HSE06 run on tetragonal PtCu2Al (I-4m2), at the lattice parameters of PtNi2Al finished: density of states within about 0.2 eV of the Fermi level = 0.280 states/eV per atom, mean Fermi velocity = 10.41 10⁵ m/s
HSE06 run on tetragonal Pd2AuIn (P4/mmm) (remark: without LO-TO splitting) finished: highest zone-center phonon = 179 cm⁻¹
PBEsol run on CaMgAu2In2 (P-3m1) finished: lowest optical phonon at the zone centre (negative if imaginary) = 43.75 cm⁻¹
r2SCAN+D4 run on zinc-blende aluminium arsenide, -1% equibiaxial strain in (111) finished: energy relative to the unstrained cell = 2.526 meV/atom, mean in-plane stress, positive in tension = -1.811 GPa
PBEsol run on KAsF4 (C2) finished: lowest optical phonon at the zone centre (negative if imaginary) = 74.55 cm⁻¹, mean electronic relative permittivity = 2.225, long-wavelength refractive index (mean over directions) = 1.492
HSE06 run on rhombohedral ordered Si0.5Ge0.125Sn0.375 (R3m) finished: elastic Debye temperature = 323.5 K
PBEsol+DMFT run on CoPtH6 (R-3) finished: calculated band gap = 0.00 eV
OFR2 run on rhombohedral CsNaLiP (R3m), at the lattice parameters of CsNaLiAs finished: calculated smallest direct gap = 0.328 eV
r2SCAN+SOC run on hexagonal Ti3C2V (P63/mmc) finished: density of states within about 0.4 eV of the Fermi level = 0.698 states/eV per atom
LC-ωPBE run on Mg4ZnS4Te (I-4) finished: calculated band gap = 8.67 eV
PBEsol+D3(BJ) run on trigonal ordered Mg0.25Cd0.75S (P3m1), -1.5% axial strain in the [0001] direction finished: energy relative to the unstrained cell = 0.873 meV/atom, uniaxial stress, positive in tension = -0.767 GPa
r2SCAN run on GdAsO4 (I41/amd) finished: formation energy = -2.57 eV per atom
PET-OMat-S (machine-learned potential) run on orthorhombic Hf2ZrPt3Ni3Zn3 (Imm2) finished: formation energy = -0.65 eV per atom
PBEsol run on orthorhombic LuTiNO2 (I212121) finished: electron effective mass = 0.70 electron masses
r2SCAN run on monoclinic YIn2SbTe6 (Pm) (remark: doubtful: it includes the strain energy of another functional's geometry) finished: formation energy = -0.62 eV per atom
HSE06 run on orthorhombic BaCa3Be2N4 (Amm2) finished: density = 3.418 g/cm³, mean distance to the nearest neighbour = 1.922 Å, lattice constant a = 5.192 Å, lattice constant b = 5.281 Å, lattice constant c = 11.75 Å, mean distance from Ba to its 5 nearest neighbours = 2.641 Å
rSCAN run on AlB2 (P6/mmm) finished: density of states within about 0.2 eV of the Fermi level = 0.116 states/eV per atom
LDA run on orthorhombic caesium peroxide (Immm) finished: electron effective mass = 0.53 electron masses
GAM run on tetragonal RuPt (P4/mmm), +4.5% [100]/[001] shear strain (remark: without LO-TO splitting) finished: highest zone-center phonon = 222 cm⁻¹
mBEEF run on trigonal MgCd2Zn3S6 (P3m1) finished: formation energy = -0.94 eV per atom
HISS run on rock-salt zinc monoxide (Fm-3m), -0.5% axial strain in the [111] direction finished: calculated smallest direct gap = 5.097 eV; vs lab value: unstrained ZnO (P63mc): band gap = 3.2 eV (300 K)
HSE03 run on Mn2PdGe (P4/mmm) finished: density of states within about 0.2 eV of the Fermi level = 0.318 states/eV per atom, spin polarisation near the Fermi level = -5.11 %, largest spin moment on one atom = 4.338 μB
WC run on rhombohedral BaAgZnIn (R3m) finished: density of states within about 0.2 eV of the Fermi level = 0.745 states/eV per atom, mean Fermi velocity = 3.977 10⁵ m/s
PBEsol run on tetragonal Zn2GaAl2 (I4/mmm) finished: calculated band gap = 0.00 eV
PBEsol run on orthorhombic AuNiAgIn (F222) finished: volume = 16.0 Å³ per atom
PBEsol run on tetragonal AgLi2PS4 (I-42m), +4.5% [100]/[001] shear strain finished: energy relative to the unstrained cell = 1.825 meV/atom, shear stress = 0.677 GPa
PBEsol run on tetragonal NaLi2AuI4 (I-42m) finished: electron effective mass = 0.32 electron masses
LDA run on cubic W3Ru (Pm-3n), at the lattice parameters of Ta3Ru finished: density of states within about 0.2 eV of the Fermi level = 1.140 states/eV per atom
SevenNet-l3i5 (machine-learned potential) run on ReO3-type tungstia, +2.4% equibiaxial strain in (111) finished: volume = 14.7 Å³ per atom; vs lab value: unstrained WO3 (P21/c): volume = 13.22 Å³/atom (diffraction)
MACE-MPA-0 (machine-learned potential) run on HfPb2 (Cmcm) (remark: without LO-TO splitting) finished: highest zone-center phonon = 117 cm⁻¹
r2SCAN run on trigonal CaMgPd2Si2 (P-3m1) finished: volume = 18.2 Å³ per atom
r2SCAN+rVV10 run on monoclinic TlNbOBr4 (C2), under 3 GPa pressure finished: volume = 24.4 Å³ per atom